First-principles data

Calculations on monoclinic ReGe2(1 0 0) (space group No. 12) (16.0 Å slab) with DFT (PBEsol) yield a surface energy of 1.83 J/m2.
Calculations on WN (space group P63mc) with PET-OMAD-S (machine-learned potential) yield a volume of 11.5 Å³/atom. Experimentally, WN (P-6m2) has a volume of 10.23 Å³/atom (diffraction).
With DFT (PBE), we obtain for orthorhombic HfZr2Ni3Al3(0 1 0) (space group No. 38) (17.8 Å slab) a surface energy of 2.10 J/m2.
Calculations on proustite silver thioarsenite with DFT (PBEsol) yield a lattice constant a of 10.63 Å and a lattice constant c of 8.777 Å. Measurements on Ag3AsS3 (R3c) find a = 10.8, c = 8.69 Å (proustite).
Calculations on a neutral As vacancy (next to 1 Al and 3 Ga) in GaAlAs2 (space group P3m1) (under +2.4% of biaxial strain in the (0001) plane, 32-atom cell) with LAK (remark: doubtful) yield a net spin moment of the cell of 0.333 μB and a largest spin moment on one atom of 0.067 μB.
With DFT (PBEsol), we obtain for orthorhombic titanium monoselenide(0 0 1) (space group No. 62) (6.2 Å slab) a work function of 4.00 eV.
With DFT (PBEsol), we obtain for a (001) film of NiCu4 (about 11 Å thick ({311} on the underlying cubic axes), with Al for the outermost Cu) a calculated band gap of 0.00 eV.
With WC, we obtain for HfZrTiGeO8 (space group I-4) (remark: doubtful: it includes the strain energy of another functional's geometry) an energy of mixing from HfZrTi2O8 and HfZrGe2O8 in the I-4 structure of -7.862 meV/atom.
With rVV10, we obtain for trigonal Sb2Ge2Se5 (space group No. 164) an elastic constant C44 of 29.01 GPa, a highest zone-centre vibration of the computed cell of 192.1 cm⁻¹ and a Poisson's ratio (Hill average) of 0.237.
With optB88-vdW, we obtain for a neutral tellurium antisite on the selenium site in a sheet of SbInSeTe2 (relative to the pure elements, supercell of 35 atoms) (remark: doubtful: it includes the strain energy of another functional's geometry) a formation energy of 0.49 eV.
Calculations on orthorhombic Co2NiSi6 (space group No. 71) with DFT (PBE) yield a lattice constant a of 3.793 Å, a lattice constant b of 5.382 Å and a lattice constant c of 11.39 Å.
Calculations on hcp cadmium with DFT (PBEsol) yield a volume of 21.2 Å³/atom. Experimentally, it has a volume of 21.59 Å³/atom (diffraction).
With r²SCAN+D3(BJ), we obtain for a sheet of MgCl2 (space group Pmma) (1 layer) an electron affinity of 2.42 eV.
With DFT (PBE), we obtain for tin replacing bismuth in rhombohedral BiRuO3 (space group No. 161) (1-in-6 replacement) a lattice constant a of 5.782 Å, a lattice constant c of 12.64 Å, a mean distance from the doped site to its 6 nearest neighbours of 2.325 Å and a change in volume per atom of -1.221 %.
With DFT-LDA, we obtain for tetragonal lanthanum silver oxysulfide (space group No. 129) a calculated smallest direct gap of 1.285 eV.
With r2SCAN meta-GGA, we obtain for a (11-20) film of GaAlSbBi (about 9 Å thick (on the ordered crystal's own axes)) an ionization energy of 4.61 eV.
With HSE06@PBE, we obtain for orthorhombic CsCNS(1 0 0) (space group No. 62) (8.2 Å slab) an electron affinity of 1.13 eV.
With DFT (PBEsol), we obtain for tetragonal SnGeO4(1 0 0) (space group No. 113) (4.6 Å slab) a mean distance to the nearest neighbour of 1.825 Å, a distance between the film's outermost nuclei of 4.395 Å and a shortest distance between two atoms of 1.772 Å.
Calculations on cubic Hf3TiN4 (space group No. 221) with DFT (PBEsol) yield a density of states within about 0.4 eV of the Fermi level of 0.357 states/eV per atom.
Calculations on GaSn7Ge8 (space group Cm) (close pair) with DFT (PBEsol) yield a shortest distance between the two Ga atoms of 4.202 Å.
Calculations on palladium replacing hafnium in anatase hafnium oxide (space group No. 141) (-0.5% biaxial strain in the (001) plane, 1/10 doping) with PBE0@PBE (remark: doubtful) yield a calculated widest gap near the Fermi level of 4.330 eV. Experimentally, undoped HfO2 (phase not stated) has a band gap of 5.8 eV.
Calculations on monoclinic SiAsPO7 (space group No. 4) with HSE06 hybrid DFT (remark: doubtful: it includes the strain energy of another functional's geometry) yield an energy of mixing from SiP2O7 and SiAs2O7 in the P21/c structure of 5.395 meV/atom.
Calculations on the (11-20) surface of AlCu (space group P-6m2) (9.7 Å film) with DFT (PBEsol) yield a density of states within about 0.2 eV of the Fermi level of 0.293 states/eV per atom.
Calculations on orthorhombic Te3CrO12 (space group No. 25) with DFT (PBE) (remark: doubtful) yield a formation energy of -0.81 eV/atom.
Calculations on tetragonal Ba3SrSc2Nb2O12 (space group No. 99) with DFT (PBE) yield a density of 5.668 g/cm³, a mean distance to the nearest neighbour of 2.175 Å, a lattice constant a of 5.833 Å, a lattice constant c of 8.330 Å, a mean distance from Ba to its 12 nearest neighbours of 2.937 Å and a mean distance from Sr to its 12 nearest neighbours of 2.927 Å.
With DFT (PBEsol), we obtain for a neutral nitrogen monovacancy (site 3 of 5) in rhombohedral InGa2Al2N5 (space group No. 160) (30-site supercell) a mean outward shift of the defect site's first shell of neighbours of -0.034 Å and a largest shift of a host atom of 0.039 Å.
Calculations on a neutral nickel monovacancy in L21-TiNi2Al (32-site supercell) with DFT (PBEsol) yield a density of states within about 0.4 eV of the Fermi level of 0.799 states/eV per atom.
Calculations on SiGe3 (space group P-4m2) with GFN1-xTB (tight binding) yield a volume of 23.7 Å³/atom.
Calculations on a 2D sheet of NbSSe with r2SCAN meta-GGA (remark: doubtful) yield a density of states within about 0.4 eV of the Fermi level of 0.682 states/eV per atom.
Calculations on Cl substituting for S (next to 4 Y) in KY2CuS4 (space group Cmcm) (1 in 16) with DFT (PBEsol) yield a substitution energy of 0.32 eV.
Calculations on KNa5Sb2O8 (space group P2) with MACE-MPA-0+D3(BJ) (machine-learned potential) yield a bulk modulus of 71 GPa.
With HSE06 hybrid DFT, we obtain for gallium replacing silicon (site 4 of 5) in monoclinic GeSi5N8 (space group No. 6) (20% Ga doping) a calculated widest gap near the Fermi level of 4.113 eV, a calculated gap between filled and empty levels of 0.000 eV, a net spin moment of the cell of 0.999 μB and a largest spin moment on one atom of 0.450 μB.